An isolated sheet of ScSbSeTe₂ was studied in r2SCAN (remark: doubtful: it includes the strain energy of another functional's geometry), where its formation energy from the elements equals -0.84 eV/atom.
Within PBE, NaCuO (P4/mmm) is found to have a formation energy from the elements of -0.91 eV/atom.
Within PBE, Zn₂La (Fd3̄m) is found to have a formation energy from the elements of -0.32 eV/atom. As measured, Zn2La (Imma) has a formation enthalpy of -101 kJ/mol (give or take 0.061, at 298 K, by solution calorimetry in tin).
Within MACE-MPA-0 (machine-learned potential), CoPd₂Ni (P4/mmm) is found to have a formation energy from the elements of 0.06 eV/atom.
Sn₂S₃Se (P3m1) was studied in optB88-vdW (remark: doubtful: it includes the strain energy of another functional's geometry), where its formation energy from the elements equals -0.41 eV/atom.
potassium hexahydridoplatinate (Fm3̄m) was studied in TPSS, where its formation energy from the elements equals -0.35 eV/atom.
SiO2 (Ima2) was studied in PBEsol, where its formation energy from the elements equals -2.88 eV/atom. Experiment gives SiO2 (phase not stated) a formation enthalpy of -217.7 kcal/mol (298 K, crystalline).
Within PBE+SOC, Ti₂InN MAX phase (remark: doubtful: it includes the strain energy of another functional's geometry) is found to have a formation energy from the elements of -1.07 eV/atom.
Ga₄B₂N₃As₃ (Cm) was studied in r2SCAN, where its formation energy from the elements equals -0.01 eV/atom.
Within PBEsol, BaSrW₂O₈ (I4̄) is found to have a formation energy from the elements of -2.68 eV/atom.
Within SevenNet-l3i5 (machine-learned potential), PdNi₃Ge₂Si₂ (Pm) is found to have a formation energy from the elements of -0.42 eV/atom.
AlIn₃O₆ (R3̄) (R3 order with 12% unlike pairs) was studied in LDA, where its formation energy from the elements equals -2.26 eV/atom.
cobalt disilicide (I4/mmm) was studied in SevenNet-l3i5 (machine-learned potential) (remark: doubtful: it relaxed to a cell whose proportions differ from the given one's by over 8%), where its formation energy from the elements equals -0.27 eV/atom. Measurements on CoSi2 (Fm-3m) find a formation enthalpy of -24.6 kcal/mol (298 K).
GeBi₂Sb₂Te₇ (P3m1) was studied in vdW-DF-cx (remark: doubtful: it includes the strain energy of another functional's geometry), where its formation energy from the elements equals -0.17 eV/atom.
BiInCr₂O₆ (R3) was studied in PBE+U, where its formation energy from the elements equals -2.03 eV/atom.
Sr2HfNbO6 (I4/m) was studied in PW91, where its formation energy from the elements equals -3.21 eV/atom.
Ba₃HfTi₂O₉ (Cmm2) was studied in rVV10, where its formation energy from the elements equals -3.42 eV/atom.
Na2CuClBr2 (P3m1) was studied in PBE+D3(BJ), where its formation energy from the elements equals -1.27 eV/atom.
Within LDA, MgGeO₂ (P4mm) (remark: doubtful: it includes the strain energy of another functional's geometry) is found to have a formation energy from the elements of -1.90 eV/atom.
Within PET-OMat-S (machine-learned potential), WMoSe₄ (Cc) (remark: doubtful: it includes the strain energy of another functional's geometry) is found to have a formation energy from the elements of -0.60 eV/atom.
RbZn₄As₃ (P4/mmm) was studied in PET-OMAD-S (machine-learned potential), where its formation energy from the elements equals -0.27 eV/atom.
Within PBE+D3(BJ), CaCdZn₆S₈ (P4̄2m) is found to have a formation energy from the elements of -0.96 eV/atom.
Within PBE, GaAl2N3 (Cm) (Cm order with 39% unlike pairs) is found to have a formation energy from the elements of -1.06 eV/atom.
Within LDA, CdSnS2 (P4mm) (remark: doubtful: it includes the strain energy of another functional's geometry) is found to have a formation energy from the elements of -0.31 eV/atom.
Within PET-OMAD-S (machine-learned potential), AlB3P4 (Imm2) (remark: doubtful: it includes the strain energy of another functional's geometry) is found to have a formation energy from the elements of 0.11 eV/atom.
W₃VSe₆Te₂ (P3m1) was studied in PBE+D3(BJ), where its formation energy from the elements equals -0.45 eV/atom.
Pb₃Fe₂Ge₄O₁₄ (P321) was studied in PBE+U, where its formation energy from the elements equals -1.86 eV/atom.
Zn₅S₃SeTe (R3m) was studied in PBEsol+D3(BJ) (remark: doubtful: it includes the strain energy of another functional's geometry), where its formation energy from the elements equals -0.63 eV/atom.
Li6S2HI (C2) was studied in MACE-MPA-0 (machine-learned potential), where its formation energy from the elements equals -1.03 eV/atom.
molybdenum ditelluride (Pnnm) was studied in PET-OMat-S (machine-learned potential), where its formation energy from the elements equals -0.08 eV/atom. Measurements on MoTe2 (P21/m) find a formation enthalpy of -84 kJ/mol, or -0.2902 eV/atom (powder, 298.15 K, quoted from O'Hare and Hope).
Within LDA, GeBiInS₄ (R3m) is found to have a formation energy from the elements of -0.46 eV/atom.
Y₂Mn₂O₃S₃ (P4̄m2) was studied in PBEsol, where its formation energy from the elements equals -1.76 eV/atom.